Mg3HgF8 [C2/m]; SevenNet-l3i5 (machine-learned potential); atomic volume: 13 A^3/atom
CdMg [Pm-3m]; PET-OMat-S (machine-learned potential); atomic volume: 22 A^3/atom; vs experimental value: CdMg (Pmma): volume 21.31 Å³/atom (diffraction)
GaPb3 [P63/mmc]; SCAN; DOS within ~0.2 eV of EF: 0.525 states/eV per atom
Pb2SSe [C2/m]; PBEsol (remark: without LO-TO splitting); highest-frequency Γ mode without LO–TO splitting: 203 cm-1
clinopyroxene GeMgO3 [C2/c]; PBEsol; minimum pair distance r_min around Mg sites: 2.026 angstrom
AlBi2FeO6 [R3]; PBEsol (remark: not the ground state); atomic volume: 12 A^3/atom
AlNb2TaW4 [P4/mmm], (110) in-plane biaxial strain of +3.6%; r2SCAN; a-axis lattice constant: 4.568 angstrom; unit-cell parameter c: 6.582 angstrom; crystal density: 13.69 g/cm³; average distance from each atom to its closest neighbor: 2.802 angstrom; shortest Al–neighbor distance in the first coordination shell: 2.842 angstrom; largest Al–ligand distance in the first coordination shell: 2.842 angstrom
La2NiSb4Zn [P-4m2], (110) in-plane biaxial strain of -1.6%; PBEsol; DOS within ~0.2 eV of EF: 0.325 states/eV per atom; strain energy Es: 5.367 meV/atom; average in-plane normal stress (+ tensile, − compressive): -2.291 GPa